Computed values

Task: estimate the r2SCAN+rVV10 result for Mo7Rb3S14Cl3 (space group P1, #1).
Answer: V/N 22.0 Å^3/atom

Task: estimate the r²SCAN result for TcAlLiO4 (space group Imm2, #44).
Answer: V/N 9.7 Å^3/atom

Q: What does r2SCAN+rVV10 give for Ba2AsP5 (space group P1, #1)?
A: The V/N is 24.8 Å^3/atom.

Task: estimate the r2SCAN+D4 result for LuBiO2Se (space group P21/m).
Answer: V/N 18.5 Å^3/atom

Task: estimate the r2SCAN+rVV10 result for YOHSe (space group P21/m, #11) (treated as non-magnetic).
Answer: V/N 16.5 Å^3/atom

Q: What does GGA-PBE give for NaRh3O4 (space group Pm-3n)?
A: The V/N is 11.3 Å^3/atom.

Task: estimate the r²SCAN result for K2CuZnTe4 (space group I-4m2).
Answer: V/N 30.5 Å^3/atom

Q: What does r²SCAN give for AlCuGe2N4 (space group Pc, #7)?
A: The V/N is 10.9 Å^3/atom.

Q: What does r2SCAN+rVV10 give for ZrPdSb (space group Pnma)?
A: The V/N is 19.5 Å^3/atom.
Experimentally, it has a volume of 19.17 Å³/atom (diffraction).

Task: estimate the r²SCAN result for AlAuMnLi (space group F-43m, #216).
Answer: V/N 14.9 Å^3/atom

Task: estimate the r²SCAN result for Li3MnN2 (space group Pn-3m).
Answer: V/N 9.0 Å^3/atom

Task: estimate the HSE result for Rb2Li2SnO4 (space group P-1).
Answer: V/N 16.6 Å^3/atom

Task: estimate the r²SCAN result for NaPS3 (space group C2221).
Answer: V/N 24.0 Å^3/atom

Q: What does r²SCAN give for Fe3CuO6 (space group R3, #146)?
A: The V/N is 9.8 Å^3/atom.

Q: What does HSEsol give for Ba3GeTeS4 (space group Pnma)?
A: The V/N is 29.8 Å^3/atom.

Q: What does r²SCAN give for CaSc2Ni7Be2 (space group R-3m)?
A: The V/N is 12.8 Å^3/atom.